Computed values

At the GFN1-xTB (tight binding) level, GeSi7 (space group I-42m) shows an elastic constant C33 of 125.6 GPa, an elastic constant C44 of 55.26 GPa, a Poisson's ratio (Hill average) of 0.268, a Vickers hardness (empirical estimate) of 6.793 GPa, a longitudinal speed of sound in a polycrystal of 7.519 km/s and a transverse speed of sound in a polycrystal of 4.236 km/s.

At the DFT-PBEsol level, InAlGa2As2P2 (space group Pm) shows a density of 4.516 g/cm³, a mean distance to the nearest neighbour of 2.415 Å, a lattice constant a of 6.571 Å, a lattice constant b of 3.980 Å, a lattice constant c of 6.931 Å and a β of the conventional cell of 90.13 °.

At the DFT-PBEsol level, Ru3Pt (space group P-6m2) ((0001) biaxial strain, ε = -1%) shows a strain normal to the (0001) plane of 0.747 %.

At the PET-OMAD-S (machine-learned potential) level, SnHfN2 (space group Ima2) shows a bulk modulus of 84 GPa.

According to DFT-r2SCAN, Ta2MoVC4 (space group R-3m) ((0001) biaxial strain, ε = +1.5%) has a density of states within about 0.2 eV of the Fermi level of 0.336 states/eV per atom.

At the HSE06@PBE level, WMoS3Se (space group P3m1) ((0001) biaxial strain, ε = -2.25%) shows a calculated smallest direct gap of 2.176 eV.

According to DFT-PBEsol, Pb2ZrTiO6 (PZT 50/50) (space group P4mm) has a lowest optical phonon at the zone centre (negative if imaginary) of 40.79 cm⁻¹, a mean electronic relative permittivity of 6.543, a long-wavelength refractive index (mean over directions) of 2.558 and a birefringence (extraordinary less ordinary index) of -0.085. As measured, PbZr0.5Ti0.5O3 (alloy, P4mm) has a refractive index of 2.54 (film, ellipsometry at 633 nm). As measured, PbZr0.5Ti0.5O3 (perovskite, P4mm) has an electronic permittivity of 5.64 (film, spectroscopic ellipsometry).

At the DFT-PBEsol level, NaOH (sodium hydroxide) (space group R3m) shows a density of 2.197 g/cm³, a mean distance to the nearest neighbour of 1.399 Å, a lattice constant a of 3.760 Å, a lattice constant c of 7.407 Å and a shortest distance from Na to another atom of 2.231 Å. In experiments on NaOH (Cmcm), the density is 2.03 g/cm³.

According to DFT (LDA), Ta2Nb2TiMoN6 (space group P-6) has a volume of 10.8 Å³ per atom.

According to DFT (LDA), B2Al4N3Sb3 (space group P3m1) has a density of states within about 0.4 eV of the Fermi level of 0.276 states/eV per atom.

At the rVV10 level, WTa3Se4Te4 (space group P3m1) shows a lattice constant a of 3.572 Å, a lattice constant c of 27.34 Å, a density of 8.537 g/cm³, a mean distance to the nearest neighbour of 2.706 Å, a shortest distance from Ta to its first shell of neighbours of 2.626 Å and a longest distance from Ta to its first shell of neighbours of 2.829 Å.

At the DFT-PBEsol level, ZnGeO3 (space group Cm) shows a density of states at the Fermi level of 0.026 states/eV per atom.